First-principles data

Crystal	Space group	System	Method	Remark	Result	experiment
Ni	-	film, in (110) orientation,, ~9 Å thick, outermost Ni replaced by Pd	DFT (PBE)	-	calculated band gap 0.00 eV	-
hafnium titanium carbide (HfTiC)	R3m, no. 160	(11-20) surface plane, thickness t = 7.9 Å	vdW-DF-C09	-	work function 2.80 eV	-
HfSSe	P3m1, no. 156	free-standing 2D crystal, 3L	PBE+D3(BJ)	-	mean distance to the nearest neighbour 2.585 Å; height between the outermost atoms 14.94 Å; mean spacing of the layers 5.944 Å	-
platinum telluride (PtTe)	R-3m, no. 166	-	rev-vdW-DF2	-	volume 23.2 Å³ per atom	volume = 22.65 Å³/atom (diffraction)
tetrataenite (NiFe)	-	(1 1 0) surface plane, thickness t = 7.0 Å	r2SCAN meta-GGA	-	work function 4.60 eV	-
zincblende GaN	F-43m, no. 216	(1 1 0) surface plane, thickness t = 6.4 Å	PBE0@PBE	-	calculated smallest direct gap 3.567 eV	bulk GaN (zincblende, F-43m): band gap = 3.28 eV
ordered W0.5Mo0.5Si2	-	film, in (010) orientation,, film thickness ca. 8 Å, Miller indices {001} in the underlying tetragonal lattice, Al substitution at the outermost Si positions	DFT (PBE)	-	work function 3.28 eV	-
TiNb2CN2	I4mm, no. 107	-	MACE-MPA-0 (machine-learned potential)	-	volume 10.6 Å³ per atom	-
CdGeP2	R3m, no. 160	indium-on-germanium substitution, 1/7 substitution	PET-OMat-S (machine-learned potential)	-	substitution energy -0.48 eV	-
chalcopyrite CuInSe2	-	(1 1 0) surface plane, thickness t = 6.1 Å	DFT-LDA	doubtful: it includes the strain energy of another functional's geometry	surface energy 0.50 J/m²	-
TeSO6	R-3, no. 148	neutral sulfur-on-tellurium antisite defect, supercell of 32 atoms	DFT (PBEsol)	-	calculated widest gap near the Fermi level 0.657 eV; calculated gap between filled and empty levels 0.657 eV	-
vanadium tungsten nitride (VWN2)	Pmm2, no. 25	-	DFT (PBEsol)	-	density of states within about 0.4 eV of the Fermi level 0.438 states/eV per atom	-
ordered Sc0.5Ga0.5N	P2/m, no. 10	-	DFT (PBEsol)	-	density 5.733 g/cm³; mean distance to the nearest neighbour 2.138 Å; lattice constant a 5.301 Å; lattice constant b 3.090 Å; lattice constant c 7.570 Å; β of the conventional cell 91.19 °	-
BiVP2Br2	Pm, no. 6	free-standing 2D crystal, 1-layer	HSEsol	-	largest spin moment on one atom 1.178 μB	-
ordered AlAs0.5P0.5	P-4m2, no. 115	-	PET-MAD-S 1.6+D3(BJ) (machine-learned potential)	-	elastic Debye temperature 446.5 K	-
Ni-Ag-Cu compound NiAgCu2	P21/m, no. 11	(0 1 0) surface plane, thickness t = 6.6 Å	r²SCAN+rVV10	doubtful	density of states within about 0.2 eV of the Fermi level 0.522 states/eV per atom	-
ordered MgSn0.5Si0.5N2	C2, no. 5	-	PBEsol+D3(BJ)	-	calculated widest gap near the Fermi level 2.143 eV; calculated gap between filled and empty levels 2.143 eV	-
indium vanadium carbide (InVC2)	P3m1, no. 156	nitrogen-on-carbon substitution (next to 1 V), 25% N doping	DFT (PBE)	-	density of states within about 0.4 eV of the Fermi level 0.473 states/eV per atom; spin polarisation near the Fermi level 39.09 %; net spin moment of the cell 1.03 μB; largest spin moment on one atom 0.664 μB	-
Ti2InN3	P-3m1	O substituting for N (next to 3 In and 3 Ti), 1 in 12	DFT (PBE)	-	density of states within about 0.4 eV of the Fermi level 0.293 states/eV per atom	-
calcium tin hydride (Ca3SnH2)	Cmcm, no. 63	-	r2SCAN meta-GGA	-	calculated band gap 0.40 eV	-
B2 TiRu	Pm-3m, no. 221	(1 1 0) surface plane, thickness t = 12.9 Å	r²SCAN+rVV10	-	density of states within about 0.2 eV of the Fermi level 0.567 states/eV per atom	-
strontium telluride (SrTe)	-	film, in (001) orientation,, ~13 Å thick, outermost Sr replaced by Ca	PW91	-	calculated smallest direct gap 2.056 eV	-
Ti-Nb-Co compound TiNbCo4	F-43m, no. 216	neutral titanium vacancy, 24-atom cell, chemical potentials of the pure elements	DFT (PBEsol)	-	formation energy 2.98 eV	-
GeSiO4	Cmmm	In substituting for Ge, 1 in 4	DFT-LDA	doubtful: it includes the strain energy of another functional's geometry	substitution energy 3.46 eV	-
rock-salt ZnO	Fm-3m	-	PBEsol+D3(BJ)	-	volume 9.5 Å³ per atom	ZnO (P63mc): volume = 11.90 Å³/atom (298 K, diffraction)
zincblende AlP	-	-	DFT-LDA	-	bulk modulus 90 GPa	bulk modulus = 95 GPa
BAs	-	neutral As vacancy in a sheet, 32-atom cell	r2SCAN meta-GGA	-	calculated widest gap near the Fermi level 0.580 eV; calculated gap between filled and empty levels 0.580 eV	-
ordered Zr0.5Ti0.5O2	I41/a, no. 88	-	DFT (PBE)	doubtful: it includes the strain energy of another functional's geometry	formation energy -3.22 eV per atom	ZrTiO4 (Pbcn): formation enthalpy = -2024.1 kJ/mol (298 K)
WMoTe2S2	-	sheet	SevenNet-l3i5 (machine-learned potential)	-	energy of mixing from WMoTe4 and WMoS4 as such sheets 56.63 meV/atom	-
PdSeS	Pca21, no. 29	(1 0 0) surface plane, thickness t = 5.7 Å	DFT (PBEsol)	-	surface energy 0.80 J/m²	-
ordered Ta0.25Nb0.75P	C2, no. 5	-	DFT (PBE)	doubtful: it includes the strain energy of another functional's geometry	formation energy -1.02 eV per atom	-
potassium nickel selenide (KNi2Se2)	I4/mmm, no. 139	neutral nickel-on-selenium antisite defect, supercell of 25 atoms	DFT (PBEsol)	doubtful: the cell's symmetry or starting geometry may have kept it from a lower structure	spin polarisation near the Fermi level -0.44 %; net spin moment of the cell 0.224 μB; largest spin moment on one atom 0.031 μB	-